Simulation summary

Within PBEsol, cubic BiAlNb<sub>6</sub> [Pm-3, cubic] is found to have a density of states within about 0.2 eV of the Fermi energy of 1.302 states/eV per atom.
Within r2SCAN, tetragonal SnCu<sub>2</sub>Pd<sub>2</sub> [I4mm, tetragonal] (on the lattice of Au2Cu2Sn) is found to have a mean nearest-neighbour (NN) spacing of 2.678 Å and a Pd-site bond distance averaged over the first neighbor shell of 2.896 Å.
monoclinic TlKCs<sub>2</sub>F<sub>4</sub> [Cm, monoclinic] was studied in PBEsol, where its longitudinal wave velocity of the polycrystalline aggregate equals 2.329 km s⁻¹, its speed of sound (shear waves, polycrystal) equals 1.151 km s⁻¹ and its Debye temperature Θ<sub>D</sub> from the average sound velocity equals 133.0 K.
orthorhombic TiZr<sub>2</sub>MoN<sub>4</sub> [Cmmm, orthorhombic] was studied in MACE-MPA-0 (machine-learned potential), where its V/N equals 11.2 Å³/atom.
monoclinic Li<sub>3</sub>ClIBr [Cc, monoclinic] was studied in LDA, where its V/N equals 23.9 Å³/atom.
AgInTe2 [I-42m] (-1% biaxial strain in the (110) plane) was studied in r2SCAN, where its a equals 6.335 Å, its lattice parameter c equals 13.73 Å, its mass per unit volume equals 5.760 g/cm3, its mean nearest-neighbour (NN) spacing equals 2.680 Å, its d<sub>min</sub>(In–first shell) equals 2.849 Å and its first-shell In bond distance (max.) equals 2.858 Å. As measured, unstrained AgInTe2 (chalcopyrite, I-42d) has a density of 6.12 g/cm³ (X-ray).
tetragonal Cu<sub>2</sub>Ti [P4/nmm, tetragonal] was studied in r2SCAN, where its density of states within about 0.2 eV of the Fermi energy equals 0.497 states/eV per atom, its orientationally averaged unscreened plasma frequency equals 4.162 eV, its free-carrier plasma energy in the ab plane equals 4.411 eV, its ħω_p,c equals 3.613 eV, its ρ × λ (directional average) equals 12.62 10⁻¹⁶ Ω m² and its basal-plane ρλ equals 11.70 10⁻¹⁶ Ω m².
Within r2SCAN, monoclinic PbSi<sub>3</sub>C<sub>3</sub>Sn [Pm, monoclinic] is found to have an a of 6.172 Å, a cell length b of 3.222 Å, a lattice parameter c of 6.440 Å, a mass per unit volume of 5.785 g/cm3, a mean nearest-neighbour (NN) spacing of 1.989 Å and a β (conventional cell) of 90.62 degrees.
Within HSE06, tetragonal Ni<sub>2</sub>CoFe [P4/mmm, tetragonal] (+2% biaxial strain in the (001) plane) is found to have a magnetic moment of 1.64 μB/atom.
Within PBEsol, β-Li<sub>3</sub>N is found to have a V/N of 8.4 Å³/atom. Experiment gives Li3N (P6/mmm) a volume of 11.36 Å³/atom (diffraction).
Within PBEsol, cubic BiNaK<sub>2</sub> [F-43m, cubic] is found to have a longitudinal wave velocity of the polycrystalline aggregate of 2.594 km s⁻¹, a speed of sound (shear waves, polycrystal) of 1.424 km s⁻¹ and a Debye temperature Θ<sub>D</sub> from the average sound velocity of 145.4 K.
cubic AlN [F-43m, cubic] (+2% biaxial strain in the (001) plane, other dimensions held) was studied in optB88-vdW, where its E(ε) − E(0) equals 10.85 meV per atom and its ⟨σ<sub>∥</sub>⟩ (tension positive) equals 7.751 GPa.
Within PBEsol, rhombohedral GaRbC<sub>2</sub>O<sub>6</sub> [R-3, rhombohedral] is found to have a C33 of 65.92 GPa, a C44 of 18.18 GPa, a ν<sub>VRH</sub> of 0.289, a longitudinal wave velocity of the polycrystalline aggregate of 5.284 km s⁻¹, a speed of sound (shear waves, polycrystal) of 2.878 km s⁻¹ and a Debye temperature Θ<sub>D</sub> from the average sound velocity of 410.2 K.
orthorhombic ordered Sn<sub>0.5</sub>Ge<sub>0.5</sub>Se<sub>0.5</sub>Te<sub>0.5</sub> [Pmc2<sub>1</sub>, orthorhombic] was studied in SCAN+rVV10, where its formation energy equals -0.16 eV/atom.
Within PBEsol, HfNb2C2 [Immm] is found to have a wavenumber of the lowest-lying optical phonon at the Brillouin zone centre (negative if imaginary) of 134.7 cm-1, a total EPC strength λ of 0.256 and an electron mean free path at 300 K of 11.30 nm.
rhombohedral Bi<sub>2</sub>ZnTe [R3m, rhombohedral] was studied in r2SCAN+D3(BJ), where its mass per unit volume equals 7.559 g/cm3, its mean nearest-neighbour (NN) spacing equals 2.767 Å, its a equals 4.344 Å, its lattice parameter c equals 24.64 Å and its Bi-site bond distance averaged over the first neighbor shell equals 2.980 Å.
tetragonal WGe<sub>2</sub> [I4/mmm, tetragonal] (-1% biaxial strain in the (001) plane) was studied in OFR2, where its V/N equals 14.7 Å³/atom.
BaCdSnO4 [Pmc21] was studied in PBEsol, where its static ε<sub>r</sub> equals 13.4.
Within PBEsol, tetragonal TaW<sub>3</sub> [P4/mmm, tetragonal] is found to have a theoretical bandgap energy of 0.00 eV.
tetragonal SnAlTi<sub>6</sub> [P4/mmm, tetragonal] was studied in optB88-vdW, where its V/N equals 17.1 Å³/atom.
Within r2SCAN, tetragonal AlB<sub>2</sub>N<sub>3</sub> [I-4m2, tetragonal] (at 6 GPa) is found to have a wavenumber of the lowest-lying optical phonon at the Brillouin zone centre (negative if imaginary) of 345.4 cm-1, a lattice thermal conductivity (κ<sub>xx</sub> + κ<sub>yy</sub> + κ<sub>zz</sub>)/3 at 300 K of 211.0 W/m·K, an in-plane (⊥ c) lattice thermal conductivity at 300 K of 243.3 W/m·K and a mean phonon thermal conductivity κ<sub>ph</sub> at 300 K, excluding phonon-isotope scattering of 227.5 W/m·K.
Within PBEsol, rhombohedral RuIr<sub>2</sub>Ba [R3m, rhombohedral] (on the lattice of BaIr2Ni) (remark: without LO-TO splitting) is found to have a highest phonon wavenumber at q = 0 (without LO–TO splitting) of 212 cm-1.
Within MS1, VAu3 [Pm-3m] is found to have a density of states within about 0.2 eV of the Fermi energy of 0.498 states/eV per atom, a mean Fermi velocity ⟨v<sub>F</sub>⟩ of 5.121 10⁵ m/s, a spin polarization near the Fermi level of 3.75 % and a highest spin magnetic moment among all atomic sites of 2.386 Bohr magnetons.
BaNiZnF6 [P312] was studied in PBEsol, where its C44 equals 31.11 GPa, its highest spin magnetic moment among all atomic sites equals 1.674 Bohr magnetons, its ν<sub>VRH</sub> equals 0.354, its longitudinal wave velocity of the polycrystalline aggregate equals 4.628 km s⁻¹, its speed of sound (shear waves, polycrystal) equals 2.200 km s⁻¹ and its Debye temperature Θ<sub>D</sub> from the average sound velocity equals 298.1 K.